We ran vdW-DF on tungsten digermanide (space group I4/mmm) and found that its atomic volume is 16.4 Å3/atom.
We ran DFT (LDA) on GeAs₂Te₄ (space group R3̄m) and found that its atomic volume is 26.6 Å3/atom.
We ran DFT (r2SCAN) on ordered In₀.₂₅Ga₀.₇₅N (space group Amm2) ((001) plane strained biaxially by +2%) and found that its atomic volume is 12.7 Å3/atom.
When copper(I) tetracyanoborate (space group P4̄3m) ((111) plane strained biaxially by +1.2%) is calculated with DFT-PBEsol, the atomic volume is 15.6 Å3/atom.
When L12 Cu₃Pd (at 3 GPa) is calculated with r2SCAN-L, the atomic volume is 12.5 Å3/atom. When Cu3Pd (Pm-3m) at ambient pressure is measured, the volume is 12.56 Å³/atom (diffraction).
We ran r2SCAN+D3(BJ)+SOC on ordered Cd₀.₂₅Hg₀.₂₅Zn₀.₅Te (space group P4̄2m) and found that its atomic volume is 31.2 Å3/atom.
When In2AsPSe8 (space group P1) is calculated with rVV10, the atomic volume is 28.5 Å3/atom.
When CaF2-type nickel disilicide ((110) plane strained biaxially by +2.25%) is calculated with MACE-MPA-0 (machine-learned potential), the atomic volume is 13.7 Å3/atom. As measured, unstrained NiSi2 (Fm-3m) has a volume of 13.17 Å³/atom (diffraction).
When PbSnSi₂S₆ (space group P312) is calculated with DFT (LDA), the atomic volume is 22.3 Å3/atom.
When tetragonal perovskite NbSrO₃ (space group I4/mcm) is calculated with DFT-PBEsol, the atomic volume is 12.9 Å3/atom. Experimentally, NbSrO3 (Pnma) has a volume of 13.07 Å³/atom (diffraction).
When ordered In₀.₅Al₀.₅Sb₀.₇₅As₀.₂₅ (space group R3m) is calculated with DFT (r2SCAN), the atomic volume is 30.5 Å3/atom.
When GaPt₂CaSr (space group Imm2) is calculated with hybrid DFT (HSE06), the atomic volume is 22.7 Å3/atom.
When VNbMg₄As₆ (space group Cm) is calculated with DFT (r2SCAN), the atomic volume is 23.4 Å3/atom.
When Sn₂VTa (space group Imm2) is calculated with HSEsol, the atomic volume is 20.8 Å3/atom.
We ran MS-PBEl on RhRuFeGe (space group F4̄3m) and found that its atomic volume is 13.3 Å3/atom.
When B₄N₃P (space group Pm) is calculated with PET-MAD-S 1.6+D3(BJ) (machine-learned potential), the atomic volume is 7.3 Å3/atom.
We ran r2SCAN+rVV10 on ordered PbSnS₁.₅Se₀.₅ (space group R3̄m) and found that its atomic volume is 25.8 Å3/atom.
We ran LAK on Mo₂ZrSiC₄ (space group P3m1) and found that its atomic volume is 13.2 Å3/atom.
We ran DFT (r2SCAN) on NiYGe₂ (space group Amm2) and found that its atomic volume is 20.3 Å3/atom.
We ran MACE-MPA-0 (machine-learned potential) on In2B3AsBi4 (space group R3m) and found that its atomic volume is 24.7 Å3/atom.
We ran DFT-PBEsol on ZnSiSb₂ (space group I4̄2d) and found that its atomic volume is 27.1 Å3/atom.
When ZnHgS2 (space group Pmn21) is calculated with AM05, the atomic volume is 23.3 Å3/atom.
We ran DFT (LDA) on RuRh4Ga5 (space group P4/mmm) and found that its atomic volume is 13.1 Å3/atom.
We ran r2SCAN+SOC on Rh₆AlHf₂Sc₃ (space group Immm) ((010) plane strained biaxially by -2.4%) and found that its atomic volume is 16.2 Å3/atom.
We ran PET-MAD-S 1.6 (machine-learned potential) on AgLa₂Ba (space group P4mm) and found that its atomic volume is 35.9 Å3/atom.
When AuCd₅Pd₂ (space group Cmmm) is calculated with DFT-PBEsol, the atomic volume is 17.6 Å3/atom.
When SnLi₃ (space group Fm3̄m) (at 3 GPa) is calculated with DFT (LDA), the atomic volume is 15.1 Å3/atom.
When Cu₂Pt₃Mo (space group P4/mmm) is calculated with DFT (r2SCAN), the atomic volume is 14.0 Å3/atom.
We ran DFT-PBEsol on MgCa₃PNI₂ (space group Pm) and found that its atomic volume is 24.2 Å3/atom.
We ran SevenNet-0 (machine-learned potential) on RbBrF2 (space group P63/mmc) (+1% biaxial strain in the (0001) plane) and found that its atomic volume is 28.5 Å3/atom.
When Ga₂PtLi (space group Fm3̄m) is calculated with DFT (LDA), the atomic volume is 13.6 Å3/atom. In the lab, it shows a volume of 13.87 Å³/atom (diffraction).
We ran hybrid DFT (HSE06) on La3CoSn (space group Pm-3m) (-1.6% biaxial strain in the (111) plane) and found that its atomic volume is 28.7 Å3/atom.